Bi2Mg2Ca (P-3m1), geometry optimized at the r²SCAN+rVV10 level by QSGW with the vertex -> theoretical E_g 1.45 eV
rock-salt EuS by rev-vdW-DF2 -> compressional wave velocity v_p 4.26 km/s, v_T 2.59 km/s, Debye temp. 287 K [expt.: Debye temperature 276 K (NaCl type, from elastic constants)]
cubic TiEuO3 by DFT-HSE06 -> incompressibility 196 GPa [expt.: bulk modulus 180.9 GPa (cubic perovskite, powder, 300 K, high-pressure x-ray diffraction)]
Ti3SiC2 (P63/mmc) by vdW-DF2 -> compressional wave velocity v_p 8.62 km/s, v_T 5.28 km/s, Debye temp. 743 K [expt.: longitudinal speed of sound 9.19 km/s (at room temperature, by resonant ultrasound spectroscopy, on a polycrystal), transverse speed of sound 5570 m/s, or 5.57 km/s (312 MAX phase), Debye temperature 784 K (312 MAX phase, from elastic constants)]
CdO (Fm-3m) by r2SCAN+rVV10 -> ΔH_f -1.31 eV/atom [expt.: formation enthalpy -258.2 kJ/mol, or -1.338 eV/atom (monteponite)]
3C-SiC (F-43m) by B3LYP -> incompressibility 218 GPa [expt.: bulk modulus 220 GPa (β)]
hcp Os by PBE+D3 -> compressional wave velocity v_p 5.93 km/s, v_T 3.51 km/s, Debye temp. 481 K [expt.: longitudinal speed of sound 5750 m/s (polycrystal, 293 K), transverse speed of sound 3340 m/s (hcp), Debye temperature 500 K (compiled low-temperature limit)]
skutterudite IrAs3 by HSE06+D3 -> V/N 18.4 A^3/atom [expt.: volume 18.97 Å³/atom (diffraction)]
LiNO3 (R-3c) by r2SCAN0 -> theoretical smallest direct gap 6.90 eV
V2Ag4O7 (Pbca) by r2SCAN+D4 -> unit cell dimension a 10.804 Å, b lattice parameter 13.821 Å, unit-cell edge length c 18.573 Å
hexagonal perovskite Nb4Ba5O15 by HSEsol (remark: of the electrons alone, at long wavelengths) -> index of refraction (n) 2.11, double refraction 0.117
L12 Rh3Zr (Pm-3m) by r2SCAN+D4 -> incompressibility 236 GPa